GGA-PBE predicts that ilmenite nickel(II) titanate (No. 148) has a static ε$_r$ of 23.3. In experiments on it, the static permittivity is 18 (ceramic). BLYP gives cubic ErPt$_2$ (No. 227) an a of 7.786 Å. As measured, ErPt2 (Fd-3m) has a = 7.575 Å (diffraction). GGA-PBE predicts that D019 Mg$_3$Cd has a longitudinal sound speed of 4.37 km/s, a shear wave velocity of 2.39 km/s and a T$_D$ of 283 K. Experimentally, it has a Debye temperature of 290 K (calorimetric, low-temperature limit). PBE0 predicts that pyrochlore silver antimonate has an a of 10.286 Å. Experiment gives it a = 10.32 Å (pyrochlore type, X-ray powder diffraction). HSE06+D3 predicts that orthorhombic Ga$_2$SnGeS$_6$ (No. 43) (remark: D3 may have made this false; it relaxed far from the starting structure) has a calculated bandgap energy of 2.40 eV. HSE06+D3 gives orthorhombic Cs$_4$Ge(P$_2$Se$_6$)$_2$ (No. 29) a calculated minimum vertical gap between the valence and conduction bands of 2.17 eV. HSEsol predicts that zircon-type ZrSiO$_4$ (remark: of the electrons alone, at long wavelengths) has an index of refraction (n) of 1.92 and an optical birefringence of 0.0530. When it is measured, the refractive index is 1.923 (zircon, white light) and the size of the birefringence is 0.055 (zircon, at 589 nm). an optimally tuned hybrid gives Tb4GaSbS9 (Aea2) (on the r2SCAN structure) (remark: 4f levels left out) a calculated minimum vertical gap between the valence and conduction bands of 3.51 eV. Measurements on it find a band gap of 2.44 eV (orthorhombic). optB86b-vdW predicts that CsCl-type LaMg has a volume per atom of 30.4 Å³ per atom. Experimentally, it has a volume of 31.17 Å³/atom (diffraction). r2SCAN0 predicts that L21 Ni$_2$MnIn has an enthalpy of formation of -0.34 eV per atom. As measured, it has a formation enthalpy of -98 kJ/mol (give or take 0.021, by direct reaction calorimetry). PBE0 predicts that Mn5Si3-type pentatitanium trisilicide has an elastic constant C$_{33}$ of 320 GPa, an elastic constant C$_{44}$ of 114 GPa and an elastic constant C$_{66}$ of 95.1 GPa. When Ti5Si3 (P63/mcm) is measured, the C33 is 268 GPa (hexagonal Ti5Si3, 298 K), the C44 is 93 GPa (hexagonal Ti5Si3, 298 K) and the C66 is 89.3 GPa (single crystal, rectangular parallelepiped resonance). BEEF-vdW predicts that monoclinic Tl$_2$Hg$_3$Se$_4$ (No. 15) has an enthalpy of formation of -0.21 eV per atom. r2SCAN+rVV10 gives Cs2HfF6 (P-3m1) an enthalpy of formation of -3.76 eV per atom. HSE gives TlGaTe2 (I4/mcm) a T$_D$ of 144 K. Measurements on TlGaTe2 (I4/mcm) find a Debye temperature of 155 K (TlSe type). rev-vdW-DF2 gives In (I4/mmm) an effective isotropic shear modulus μ of 7.06 GPa, an isotropic modulus of elasticity E of 19.9 GPa, a polycrystalline Poisson's ratio ν of 0.412, an elastic constant C$_{11}$ of 63.2 GPa, an elastic constant C$_{12}$ of 22.5 GPa and an elastic constant C$_{13}$ of 31.9 GPa. In the lab, it shows a shear modulus of 3.6 GPa, a Young's modulus of 11 GPa (293 K), a Poisson's ratio of 0.46 (298 K), a C11 of 44.5 GPa (single crystal, 293 K), a C12 of 39.7 GPa (bct, single crystal, 300 K) and a C13 of 41.5 GPa (tetragonal, single crystal). vdW-DF2 predicts that rock-salt calcium telluride has an elastic constant C$_{33}$ of 76.3 GPa, an elastic constant C$_{44}$ of 19.6 GPa and an elastic constant C$_{66}$ of 19.6 GPa. HSEsol predicts that tetragonal CsPb$_2$Br$_5$ has an enthalpy of formation of -1.26 eV per atom. r²SCAN predicts that hexagonal YAuGe (No. 186) has a cohesive energy of 4.73 eV per atom. r²SCAN predicts that tetragonal bismuth oxyselenide (No. 139) has a cohesive energy of 3.58 eV per atom. rev-vdW-DF2 gives paraelectric antimony sulfoiodide a volume per atom of 29.9 Å³ per atom. Experiment gives it a volume of 29.73 Å³/atom (diffraction). vdW-DF3-opt2 gives antifluorite lithium selenide a calculated minimum vertical gap between the valence and conduction bands of 3.41 eV. PBE+D3 predicts that tetragonal magnesium fluoride (remark: the highest polar mode's) has a zone-centre transverse optical phonon frequency of 440 cm-1. BLYP gives cubic iridium triarsenide (No. 204) an enthalpy of formation of -0.32 eV per atom. r2SCAN+rVV10 gives rhombohedral chromium tribromide (No. 148) (remark: the highest polar mode's) a zone-centre transverse optical phonon frequency of 305 cm-1. r2SCAN+D3 gives UAs2 (P4/nmm) an a of 3.965 Å and a lattice constant c of 8.183 Å. In the lab, it shows a = 3.954, c = 8.116 Å (diffraction). optB88-vdW predicts that orthorhombic BiCu$_3$S$_3$ (No. 19) has an a of 6.739 Å, a b of 7.553 Å and a lattice constant c of 10.650 Å. When BiCu3S3 (P212121) is measured, a = 6.716, b = 7.723, c = 10.395 Å (diffraction, on the paper's own axes). HSEsol gives bixbyite-type thulium(III) sulfide an a of 12.382 Å. Experimentally, it has a = 12.489 Å (diffraction). RPBE predicts that monoclinic Ni$_3$Sn$_4$ (No. 12) has an a of 12.414 Å, a b of 4.138 Å, a lattice constant c of 5.321 Å and an angle between the a and c axes of 105.03 °. Measurements on it find a = 12.214, b = 4.06, c = 5.219 Å (diffraction, on the paper's own axes). B3LYP predicts that BiSeI (Pnma) (remark: it relaxed far from the starting structure) has an a of 9.640 Å, a b of 4.368 Å and a lattice constant c of 13.256 Å. As measured, BiSeI (Pnma) has a = 8.697, b = 4.221, c = 10.574 Å (293 K, diffraction, on the paper's own axes). revPBE predicts that rock-salt ytterbium arsenide has an enthalpy of formation of -1.06 eV per atom. In experiments on it, the formation enthalpy is -61.8 kcal/mol (NaCl structure). HSE predicts that gallium arsenide has an enthalpy of formation of -0.45 eV per atom. When GaAs (F-43m) is measured, the formation enthalpy is -71 kJ/mol (298 K). PET-MAD (a learned potential that was trained on r2SCAN), at its own relaxed structure and not DFT's gives Re2O7 (P212121) a volume per atom of 14.8 Å³ per atom. Experiment gives it a volume of 14.38 Å³/atom (diffraction).